DFT results

formula & symmetry & case & observed & functional & remark & result \\
\hline
MgZnSeTe & R3m & +0.8% biaxial strain in the (0001) plane & - & DFT (PBEsol) & - & wavenumber of the lowest-lying optical phonon at the Brillouin zone centre (negative if imaginary) 47.30 cm^-1 \\
ordered Cs0.5Rb0.5CaSb & P4mm & constrained to the CsRbCa2Bi2 lattice & - & r2SCAN meta-GGA & without LO-TO splitting & highest optical phonon frequency at Γ 187 cm^-1 \\
ordered TiPtSn0.75Si0.25 & Amm2 & - & - & PET-OMAD-S (machine-learned potential) & - & mean atomic volume 18.7 Å³/atom \\
ordered Hf0.5Ti0.5O2 & I4_1md & - & HfTiO4 (orthorhombic alpha-PbO2 type, disordered, Pbcn): formation enthalpy = -2034 kJ/mol (powder, 298 K, oxide-melt solution calorimetry with tabulated oxide enthalpies) & DFT (PBEsol) & - & ΔHf -3.29 eV/atom \\
W2Nb & Cmcm & +2.4% biaxial strain in the (100) plane & - & DFT (PBEsol) & - & electronic density of states near the Fermi level (within about 0.2 eV) 0.455 states/eV per atom; strain energy 28.49 meV atom⁻¹; half-trace of the in-plane stress tensor (compression negative) 11.34 GPa \\
Ru2NiAl3 & P-3m1 & +1.5% biaxial strain in the (0001) plane & - & HSE06 hybrid DFT & - & theoretical band gap Eg 0.00 eV \\
MgSnSe2 & R-3m & - & - & r2SCAN meta-GGA & - & ΔHf -0.87 eV/atom \\
Ru2RhAl & P2/m & - & - & DFT (PBEsol) & - & bulk elastic modulus 265 GPa \\
V6PtCd & Pm-3 & - & - & r2SCAN+D3(BJ) & - & theoretical band gap Eg 0.00 eV \\
MgCd3Hg2Se2Te4 & P1 & - & - & HSE06 hybrid DFT & - & highest phonon frequency at q = 0 for the cell used in the calculation 259.1 cm^-1; ΔH_mix relative to Cd2HgSeTe2 (Cm) and Mg2HgSeTe2 (Cm) -2.263 meV atom⁻¹ \\
Na2Ga2O2SSe & Pm & - & - & MACE-MPA-0 (machine-learned potential) & - & ΔHf -1.46 eV/atom \\
wurtzite GaN & P63mc & +1.2% uniaxial strain along [1-100] & unstrained GaN (P63mc): highest zone-centre phonon = 692 cm⁻¹ (300 K, inelastic x-ray scattering) & DFT (PBEsol) & without LO-TO splitting & highest optical phonon frequency at Γ 674 cm^-1 \\
PtMn & Pm-3m & on the lattice of NiMn & - & r2SCAN+SOC & - & net magnetic moment μ 2.23 μB per atom \\
Sc3WRu4 & P4/mmm & - & - & HSE06 hybrid DFT & without LO-TO splitting & highest optical phonon frequency at Γ 319 cm^-1 \\
Ta4Nb3W & P4/mmm & - & - & PET-OMat-S (machine-learned potential) & - & shear modulus (VRH average) 26.62 GPa; polycrystalline Young's modulus (Hill) 76.30 GPa; C11 249.2 GPa; C12 164.3 GPa; C13 158.1 GPa; C33 246.8 GPa \\
ordered MgS0.5Se0.5 & R-3m & (0001) biaxial strain, ε∥ = +1%, ε⊥ = 0 & - & optB88-vdW & - & theoretical minimum direct band gap 2.702 eV \\